At the DFT (r2SCAN) level, tetragonal Ga2LaLuO6 (space group No. 121) shows a m_e* of 0.84 m0.
At the MACE-MPA-0 (machine-learned potential) level, CaAgZn2 (space group Fm-3m) shows a V/N of 19.8 A^3/atom.
At the DFT (PBEsol) level, tetragonal Bi2MnSr (space group No. 119) (+1.5% axial strain in the [110] direction) shows a highest spin magnetic moment among all atomic sites of 3.724 Bohr magnetons, a strain energy per atom of 1.534 meV/atom and a uniaxial stress σ (positive in tension) of 1.188 GPa. In experiments on Bi2MnSr (I4/mmm), the ordered moment is 3.75 μB (for Mn, at 10 K, by neutron diffraction, on a single crystal).
According to DFT (PBE), B3 aluminum phosphide (biaxially strained by -1.6% in the (001) plane) has a calculated density of 2.339 g/cc, an average nearest-neighbour interatomic distance of 2.374 angstrom, a smallest first-neighbour distance of aluminum of 2.374 angstrom, a distance from Al to its farthest first-shell neighbor of 2.374 angstrom and an ε_zz (z normal to the (001) plane) of 1.538 %. In experiments on unstrained AlP (cubic, F-43m), the density is 2.4 g/cm³ (300 K).
At the DFT-LDA level, double perovskite AgAsCl6Cs2 shows a calculated lowest direct bandgap of 2.188 eV.
According to LAK, tetragonal AlLa2O6Sc (space group No. 123) has a calculated lowest direct bandgap of 3.532 eV.
At the DFT (PBEsol) level, hexagonal trititanium aluminide (space group No. 194) (strained +2.4% in shear between [0001] and [1-100]) shows a lowest optical phonon frequency at Γ (imaginary shown as negative) of 141.7 cm^-1.
At the DFT (PBE) level, cubic dysprosium dialuminide (space group No. 227) (remark: not the ground state) shows a magnetic moment per atom of 1.59 μB per atom. When it is measured, the saturation moment per atom is 2.9 μB (MgCu2 type (C15), 0 K).
At the PBE+D3(BJ) level, monoclinic B4GaP5 (space group No. 8) shows a V/N of 12.9 A^3/atom.
At the DFT (PBE) level, LiAgSiO3 (space group Pmm2) shows a m_e* of 0.48 m0.
At the DFT-LDA level, hexagonal GaInO3 (space group No. 194) shows a calculated band gap of 1.71 eV. When GaInO3 (β-Ga2O3 type, C2/m) is measured, the band gap is 3.3 eV (approximate).
According to PET-OMAD-S (machine-learned potential), hexagonal yttrium disilicide (space group No. 191) (biaxially strained by +3% in the (0001) plane) has a strain energy per atom of 18.70 meV/atom and an average in-plane stress (σ_xx + σ_yy)/2 (tensile > 0) of 5.292 GPa.